SnTe2 (space group I4/mmm) by DFT (LDA) -> density of states N(E) averaged over approximately E_F ± 0.2 eV 0.614 states/eV per atom
VRuCoSi3 (space group R3m), at 6 GPa by rev-vdW-DF2 -> density of states N(E) averaged over approximately E_F ± 0.2 eV 0.700 states/eV per atom
NbRu2Pt (space group P4/mmm), +3.38% shear strain between [100] and [001] by DFT-HSE06 -> density of states N(E) averaged over approximately E_F ± 0.2 eV 0.467 states/eV per atom, mean Fermi velocity ⟨v_F⟩ 6.511 10⁵ m/s, E(ε) − E(0) 12.35 meV atom⁻¹, shear stress τ 8.147 GPa
Ba2Ag (space group R-3m) by LAK -> density of states N(E) averaged over approximately E_F ± 0.2 eV 1.091 states/eV per atom, mean Fermi velocity ⟨v_F⟩ 3.406 10⁵ m/s
Au2PSe4 (space group I-42m, no. 121) by DFT-PBEsol -> density of states N(E) averaged over approximately E_F ± 0.2 eV 0.666 states/eV per atom, VRH shear modulus G 7.53 GPa, aggregate Young's modulus Y (VRH) 21.05 GPa, c11 37.21 GPa, c12 27.75 GPa, c13 33.67 GPa
AlBa2 (space group I4/mmm, no. 139) by DFT (LDA) (remark: doubtful: it relaxed to a cell whose proportions differ from the given one's by over 8%) -> density of states N(E) averaged over approximately E_F ± 0.2 eV 0.639 states/eV per atom, mean Fermi velocity ⟨v_F⟩ 4.942 10⁵ m/s
CMgScSnTi (space group Pmmm, no. 47), ε = +2.25% along [010], all other strain components zero by DFT-HSE06 -> density of states N(E) averaged over approximately E_F ± 0.2 eV 0.396 states/eV per atom, E(ε) − E(0) 5.019 meV atom⁻¹, σ (uniaxial, tension positive) 4.161 GPa
Ga2Ru3Zn (space group P4/mmm, no. 123) by SCAN -> density of states N(E) averaged over approximately E_F ± 0.2 eV 1.023 states/eV per atom
Mg6SnZn (space group Amm2, no. 38) by HISS (remark: doubtful: the k-mesh, or the interpolation on it, may be too coarse) -> density of states N(E) averaged over approximately E_F ± 0.2 eV 0.299 states/eV per atom
As2W (space group C2/m, no. 12), uniaxial strain ε = +1% along [010] by WC -> density of states N(E) averaged over approximately E_F ± 0.2 eV 0.403 states/eV per atom
Ga2LaSc (space group P4/mmm, no. 123), uniaxial strain ε = +0.5% along [001] by r²SCAN+SOC -> density of states N(E) averaged over approximately E_F ± 0.2 eV 0.559 states/eV per atom, mean Fermi velocity ⟨v_F⟩ 4.104 10⁵ m/s, E(ε) − E(0) 0.132 meV atom⁻¹, σ (uniaxial, tension positive) 0.442 GPa
BCSc4 (space group P2/m, no. 10) by DFT-PBEsol -> density of states N(E) averaged over approximately E_F ± 0.2 eV 1.054 states/eV per atom, direction-averaged ω_p 2.567 eV, orientation-averaged ρλ product 16.01 10⁻¹⁶ Ω m²
Mg2NiIr (space group Fm-3m) by revTPSS -> density of states N(E) averaged over approximately E_F ± 0.2 eV 0.406 states/eV per atom, mean Fermi velocity ⟨v_F⟩ 6.438 10⁵ m/s
GeSiW (space group F222, no. 22) by DFT-r2SCAN -> density of states N(E) averaged over approximately E_F ± 0.2 eV 0.381 states/eV per atom, direction-averaged ω_p 3.361 eV, orientation-averaged ρλ product 19.91 10⁻¹⁶ Ω m²
BaRh3Al2 (space group P6/mmm), on the lattice of BaRh3Sn2 by SOGGA (remark: doubtful: the k-mesh, or the interpolation on it, may be too coarse) -> density of states N(E) averaged over approximately E_F ± 0.2 eV 0.595 states/eV per atom
AlAu3 (space group P63/mmc, no. 194) by DFT-HSE06 -> density of states N(E) averaged over approximately E_F ± 0.2 eV 0.283 states/eV per atom
WC-type NNb (space group P-6m2, no. 187), -3% equibiaxial strain in (10-10) by DFT-r2SCAN -> density of states N(E) averaged over approximately E_F ± 0.2 eV 0.095 states/eV per atom, direction-averaged ω_p 2.113 eV, orientation-averaged ρλ product 49.95 10⁻¹⁶ Ω m², E(ε) − E(0) 48.58 meV atom⁻¹, avg. in-plane stress (+ = tension) -25.13 GPa; vs experimental value: NNb (Fm-3m): plasma energy = 10.6 eV (film, ellipsometry)
C2InMo4Zn (space group P-6m2, no. 187) by r²SCAN+rVV10 -> density of states N(E) averaged over approximately E_F ± 0.2 eV 0.513 states/eV per atom
RbCo2P2 (space group I4/mmm) by PBEsol+SOC -> density of states N(E) averaged over approximately E_F ± 0.2 eV 0.462 states/eV per atom
Mo4Nb3W (space group P4/mmm, no. 123) by LDA (VWN) -> density of states N(E) averaged over approximately E_F ± 0.2 eV 0.557 states/eV per atom
AlMoNiTi (space group F-43m, no. 216) by DFT-HSE06 -> density of states N(E) averaged over approximately E_F ± 0.2 eV 1.065 states/eV per atom, mean Fermi velocity ⟨v_F⟩ 2.768 10⁵ m/s, VRH shear modulus G 55.66 GPa, aggregate Young's modulus Y (VRH) 150.8 GPa, c11 257.1 GPa, c12 129.9 GPa
AlCaSiZn2 (space group Imm2, no. 44) by HSEsol -> density of states N(E) averaged over approximately E_F ± 0.2 eV 0.166 states/eV per atom, VRH shear modulus G 55.80 GPa, aggregate Young's modulus Y (VRH) 133.6 GPa, ν_VRH 0.197, polycrystalline longitudinal sound velocity 5.975 km s⁻¹, transverse acoustic velocity v_T in polycrystalline form 3.670 km s⁻¹
Ag5Co (space group Cmmm, no. 65) by r²SCAN+rVV10 (remark: not the ground state) -> density of states N(E) averaged over approximately E_F ± 0.2 eV 0.285 states/eV per atom, spin polarization around the Fermi energy -10.18 %, largest local magnetic moment (spin contribution) 2.012 Bohr magnetons
L12 FePd3 (space group Pm-3m, no. 221), under 7.5 GPa by DFT-r2SCAN -> density of states N(E) averaged over approximately E_F ± 0.2 eV 0.558 states/eV per atom, mean Fermi velocity ⟨v_F⟩ 4.116 10⁵ m/s, spin polarization around the Fermi energy -44.51 %, largest local magnetic moment (spin contribution) 3.543 Bohr magnetons; vs experimental value: FePd3 (Cu3Au type, Pm-3m) at ambient pressure: ordered moment = 2.73 μB (for Fe, 300 K, neutron diffraction and magnetization)